compound	symmetry	case	expt.	functional	remark	result
MgHf$_{3}$N$_{4}$	Pm$\bar{3}$m	-	-	WC	-	average DOS within approximately ±0.2 eV of the Fermi level 0.159 states/eV per atom
Y$_{2}$CuAgSe$_{4}$	Pm	(001)-plane biaxial strain: -1.2%	-	r²SCAN	-	calculated minimum direct energy gap 1.784 eV
Cd2InSbO6	R3	-	-	PBEsol	-	mean atomic volume 12.6 A^3/atom
Y$_{4}$CuZn	P4/mmm	lattice fixed to that of Y$_{4}$AgZn	-	AM05	-	average DOS within approximately ±0.2 eV of the Fermi level 1.286 states/eV per atom
La$_{6}$InPb$_{2}$	P$\bar{6}$2m	-	-	r²SCAN	-	volumetric mass density 7.279 g/cm3; average nearest-neighbour interatomic distance 3.356 Å; a-axis lattice constant 8.851 Å; c-axis length 4.582 Å; Pb-site bond length averaged over the 9 nearest neighbours 3.435 Å
Ca3Cd2As4	C2/m	-	-	PBEsol	-	min. optical phonon freq. at Γ (imag. as negative) 61.67 1/cm
Ba$_{2}$Ag$_{2}$Zn$_{4}$GaPb	C2	uniaxial strain ε = -0.8% along [010]	-	PET-OMAD-S (machine-learned potential)	-	strain energy 0.188 meV/atom; uniaxial stress (tension positive) -0.306 GPa
Pb$_{4}$SnSTe$_{4}$	I4/mmm	-	-	PET-OMAD-S (machine-learned potential)	-	G$_{Hill}$ 19.77 GPa; aggregate Young's modulus Y (VRH) 51.18 GPa; stiffness matrix element C11 68.16 GPa; stiffness matrix element C12 49.57 GPa; stiffness matrix element C13 5.08 GPa; stiffness matrix element C33 117.7 GPa
Al$_{2}$TaC$_{2}$	C2/m	Immm-type ordering	-	r²SCAN	-	average DOS within approximately ±0.4 eV of the Fermi level 0.375 states/eV per atom; energy relative to the C2/c ordering 39.64 meV/atom
NbSn$_{2}$	Fddd	(001)-plane biaxial strain: -0.8%	-	SOGGA11	-	average DOS within approximately ±0.4 eV of the Fermi level 0.531 states/eV per atom
SnTe	P21/m	-	SnTe (rock salt, Fm-3m): band gap 0.18 eV	HSE06	-	calculated minimum direct energy gap 0.902 eV
wurtzite MgTe	-	-	band gap 3.49 eV (β, wurtzite, direct)	LDA	-	calculated minimum direct energy gap 2.454 eV
rock-salt GaP	-	-	-	PBEsol	-	average DOS within approximately ±0.2 eV of the Fermi level 0.532 states/eV per atom; mean Fermi velocity ⟨v$_{F}$⟩ 8.348 10⁵ m/s
ordered BiSe$_{0.2}$S$_{0.8}$	Immm	-	-	LDA	-	min. optical phonon freq. at Γ (imag. as negative) -142.4 1/cm
Zn$_{3}$Ga$_{2}$Se$_{6}$	R3	(10$\bar{1}$0)-plane biaxial strain: +1%	-	r²SCAN	-	c-axis length 19.55 Å; volumetric mass density 5.037 g/cm3; average nearest-neighbour interatomic distance 2.413 Å; shortest bond length from Ga to its first coordination sphere 2.424 Å; first-shell Ga bond distance (max.) 2.458 Å; ε$_{⊥}$ (normal to the (10$\bar{1}$0) plane) -0.662 %
Au$_{2}$GaSb$_{2}$	Cmc2$_{1}$	-	-	SevenNet-l3i5 (machine-learned potential)	without LO-TO splitting	highest Γ-point phonon frequency 167 1/cm
ordered In$_{0.5}$Al$_{0.5}$Te	R$\bar{3}$m	-	-	HSE06	-	calculated E$_{g}$ 0.00 eV
SrBi$_{2}$O$_{4}$	C2/m	at 1 GPa	-	rev-vdW-DF2	-	m$_{e}$* 0.45 m_e
Ca$_{2}$In$_{3}$MnS$_{8}$	R$\bar{3}$m	-	-	r²SCAN	-	ΔE$_{f}$ -1.17 eV per atom
Cd$_{2}$ZnS$_{2}$Te	P3m1	-	-	Stillinger-Weber (force field)	-	G$_{Hill}$ 32.74 GPa; aggregate Young's modulus Y (VRH) 84.67 GPa; stiffness matrix element C11 120.7 GPa; stiffness matrix element C12 51.05 GPa; stiffness matrix element C13 40.28 GPa; stiffness matrix element C33 110.5 GPa
Ag$_{2}$CdGeSe$_{3}$Te	Cm	-	-	PBEsol+D3	doubtful: it includes the strain energy of another functional's geometry	ΔE$_{f}$ -0.17 eV per atom
Mo7Ni	P2/m	-	-	EAM (force field)	-	min. optical phonon freq. at Γ (imag. as negative) 102.1 1/cm
SeO2	P212121	-	-	HSE06+D3	doubtful	m$_{e}$* 1.24 m_e
VIrGe	P-42m	on the lattice of TaIrGe	-	PET-OMat-S (machine-learned potential)	-	stiffness matrix element C44 49.81 GPa; ν$_{H}$ 0.301; polycrystalline longitudinal sound velocity 4.229 km s⁻¹; transverse elastic wave velocity in the polycrystal 2.255 km s⁻¹; Θ$_{D}$ (elastic) 282.8 K